Computed values

[PBE] CeB6 (Pm-3m): G (polycrystalline average) = 119 GPa, aggregate Young's modulus = 289 GPa, isotropic Poisson's ratio = 0.215, single-crystal elastic constant C11 = 480 GPa, single-crystal elastic constant C12 = 13.4 GPa, single-crystal elastic constant C13 = 13.4 GPa [measured: C11 = 473 GPa (single crystal, 200 K, ultrasonic), C12 = 16 GPa (single crystal, 200 K, ultrasonic)]
[vdW-DF3-opt2] CsCl-type YMg: G (polycrystalline average) = 21.1 GPa, aggregate Young's modulus = 54.1 GPa, isotropic Poisson's ratio = 0.284, single-crystal elastic constant C11 = 52.5 GPa, single-crystal elastic constant C12 = 36.3 GPa, single-crystal elastic constant C13 = 36.3 GPa [measured: shear modulus = 26.8 GPa (Voigt average from measured stiffnesses), C11 = 53.3 GPa, C12 = 36.4 GPa]
[revTPSS] AlB2-type TaB2 (P6/mmm): G (polycrystalline average) = 215 GPa, aggregate Young's modulus = 528 GPa, isotropic Poisson's ratio = 0.227, single-crystal elastic constant C11 = 632 GPa, single-crystal elastic constant C12 = 146 GPa, single-crystal elastic constant C13 = 220 GPa [measured: shear modulus = 228 GPa (powder), Young's modulus = 550 GPa]
[LAK] rock-salt CaO (Fm-3m): G (polycrystalline average) = 81.6 GPa, aggregate Young's modulus = 198 GPa, isotropic Poisson's ratio = 0.214, single-crystal elastic constant C11 = 228 GPa, single-crystal elastic constant C12 = 59.5 GPa, single-crystal elastic constant C13 = 59.5 GPa [measured: shear modulus = 74 GPa (single crystal, 273 K), Young's modulus = 181 GPa (polycrystal, 273 K), Poisson's ratio = 0.22 (polycrystal, 273 K), C11 = 223 GPa (NaCl type, single crystal, 298 K, adiabatic), C12 = 59 GPa (NaCl type, single crystal, 298 K)]
[vdW-DF3-opt2] Er (P6_3/mmc): G (polycrystalline average) = 30.0 GPa, aggregate Young's modulus = 74.1 GPa, isotropic Poisson's ratio = 0.235, single-crystal elastic constant C11 = 84.0 GPa, single-crystal elastic constant C12 = 24.7 GPa, single-crystal elastic constant C13 = 26.7 GPa [measured: shear modulus = 28.3 GPa (hexagonal), Young's modulus = 69.9 GPa (hcp, 300 K), Poisson's ratio = 0.25 (hcp), C11 = 84.1 GPa (295 K, measured values compiled by Hearmon), C12 = 30.5 GPa (hcp, single crystal, 298 K), C13 = 22.6 GPa (single crystal)]
[LAK] Cs2AgBiCl6 double perovskite (Fm-3m): G (polycrystalline average) = 10.0 GPa, aggregate Young's modulus = 27.0 GPa, isotropic Poisson's ratio = 0.347, single-crystal elastic constant C11 = 49.5 GPa, single-crystal elastic constant C12 = 19.4 GPa, single-crystal elastic constant C13 = 19.4 GPa [measured: C11 = 42.8 GPa (single crystal, 293 K, Brillouin light scattering), C12 = 21.2 GPa (single crystal, 293 K, Brillouin light scattering)]
[rev-vdW-DF2] cubic perovskite RbCaF3: G (polycrystalline average) = 28.8 GPa, aggregate Young's modulus = 73.0 GPa, isotropic Poisson's ratio = 0.268, single-crystal elastic constant C11 = 114 GPa, single-crystal elastic constant C12 = 21.4 GPa, single-crystal elastic constant C13 = 21.4 GPa [measured: shear modulus = 27.28 GPa (cubic perovskite, 298 K, Hill average of measured single-crystal elastic constants, ultrasonic pulse), Poisson's ratio = 0.27 (cubic perovskite, 298 K, Hill average of measured single-crystal elastic constants, ultrasonic pulse)]
[vdW-DF-cx] Sr(NO3)2 (Pa-3): G (polycrystalline average) = 13.5 GPa, aggregate Young's modulus = 35.8 GPa, isotropic Poisson's ratio = 0.322, single-crystal elastic constant C11 = 44.4 GPa, single-crystal elastic constant C12 = 28.2 GPa, single-crystal elastic constant C13 = 28.2 GPa [measured: shear modulus = 13.8 GPa (298 K, Hill average of single-crystal elastic constants), Young's modulus = 30.9 GPa (293 K, Hill average of single-crystal elastic constants), Poisson's ratio = 0.347 (293 K, Hill average of single-crystal elastic constants), C11 = 42.5 GPa (at 293 K), C12 = 29.21 GPa (293 K, ultrasonic)]
[LAK] tausonite (SrTiO3): G (polycrystalline average) = 120 GPa, aggregate Young's modulus = 297 GPa, isotropic Poisson's ratio = 0.235, single-crystal elastic constant C11 = 341 GPa, single-crystal elastic constant C12 = 110 GPa, single-crystal elastic constant C13 = 110 GPa [measured: shear modulus = 116.8 GPa, Young's modulus = 285 GPa, Poisson's ratio = 0.23, C11 = 318 GPa (single crystal), C12 = 102.5 GPa (single crystal, 293 K, ultrasonic)]
[MS2] scheelite CaWO4: G (polycrystalline average) = 35.1 GPa, aggregate Young's modulus = 92.1 GPa, isotropic Poisson's ratio = 0.312, single-crystal elastic constant C11 = 145 GPa, single-crystal elastic constant C12 = 65.9 GPa, single-crystal elastic constant C13 = 46.8 GPa [measured: shear modulus = 37 GPa, Young's modulus = 96 GPa, Poisson's ratio = 0.29, C11 = 152.3 GPa (1.5 K, ultrasound velocities), C12 = 62.6 GPa (tetragonal, single crystal, 298 K), C13 = 41 GPa (scheelite, single crystal, 298 K)]
[RPBE] Nb (Im-3m): G (polycrystalline average) = 27.5 GPa, aggregate Young's modulus = 78.0 GPa, isotropic Poisson's ratio = 0.421, single-crystal elastic constant C11 = 236 GPa, single-crystal elastic constant C12 = 128 GPa, single-crystal elastic constant C13 = 128 GPa [measured: shear modulus = 37.5 GPa (bcc), Young's modulus = 103 GPa, Poisson's ratio = 0.38 (annealed), C11 = 246.5 GPa (bcc, single crystal, 300 K), C12 = 139 GPa (bcc, single crystal)]
[optB86b-vdW] Mg7Si4O14(OH)2 (C2): G (polycrystalline average) = 90.2 GPa, aggregate Young's modulus = 222 GPa, isotropic Poisson's ratio = 0.233